DFT results

Crystal, Symmetry, System, Theory, Remark, Mean atomic volume [Å³/atom], experiment
Ru2CoAl3, P4/mmm, -, DFT-r2SCAN, -, 12.7, -
Zr2VN3, Immm, -, r2SCAN-L, -, 11.3, -
VPb2Br6, C2/m, -, DFT (LDA), -, 27.2, -
MgScPtRh, F-43m, -, DFT (LDA), -, 15.3, -
TiPt2S2Se4, C2/m, -, HSE06+D3(BJ), -, 19.6, -
Mg2AlGa3O8, Cm, -, DFT-r2SCAN, -, 9.2, -
BaIn2TeSe3, C2, -, DFT-PBEsol, -, 31.8, -
PbSi6C7, R3m, -, PET-OMAD-S (machine-learned potential), -, 11.3, -
CoNi2Al3, P-3m1, -, HSE03, -, 11.6, -
HfTiZnIn, P4mm, -, DFT-HSE06, -, 18.5, -
FeB, Cmcm, +2.4% biaxial strain in the (001) plane, DFT-HSE06, "doubtful: the cells may be in different spin or electronic states, so their differences needn't come from the stated change", 9.0, "unstrained FeB (Pnma): volume = 8.23 Å³/atom (300 K, diffraction)"
Y3PdZn2, P4/mmm, -, DFT-r2SCAN, -, 22.2, -